DFT results

Ba5Ge3 [P4/ncc]
functional: PBEsol
remark: doubtful: the average over energy may be far from the value at the Fermi level itself, and can even change the other way
DOS within ~0.4 eV of E_F: 0.628 states/eV per atom

triclinic InGaAl2Se6 [P1], titanium dopant on an aluminum site (site 1 of 2), 16.7% Ti doping
functional: mBJ
remark: doubtful
computed largest gap near E_F: 1.072 eV

rhombohedral HgZnS2 [R3m], (11-20) surface plane, 5.9 Å thick layer
functional: PBEsol
E_vac − E_CBM: 4.29 eV

AlN [F-43m], (110) surface, 20.1 Å film
functional: MEAM (force field)
surface formation energy: 1.80 J/m²

trigonal BaCaGa4P4 [P-3m1], (11-20) surface plane, 5.9 Å thick layer
functional: r2SCAN
WF: 3.98 eV

Al2CS [R-3m], (11-20) surface, 9.6 Å film
functional: PBE+D4
ionization energy: 4.79 eV

orthorhombic PdNiGaAs [Pmn21], (010) surface plane, 16.9 Å thick layer
functional: PET-MAD-S 1.6 (machine-learned potential)
surface formation energy: 1.30 J/m²

rhombohedral Sb [R-3m], (0001) surface plane, 7.4 Å thick layer
functional: PBEsol
surface formation energy: 0.28 J/m²

monoclinic HfZrS4 [C2/m], nanosheet, thickness 1 layer
functional: HSE06@PBE
ionization energy: 6.91 eV

IrO2 [P42/mnm], Si substituting for Ir, 1 in 8
functional: LDA
remark: doubtful: it includes the strain energy of another functional's geometry
substitutional energy: -4.71 eV

orthorhombic GeSe, nanosheet, 3-layer slab
functional: HSE06@PBE
E_vac − E_CBM: 3.43 eV
lab value: GeSe (Pnma): electron affinity 4.27 eV (ionisation energy less the band gap)

W2Ni3Si [P63/mmc]
functional: PBEsol
DOS within ~0.4 eV of E_F: 0.948 states/eV per atom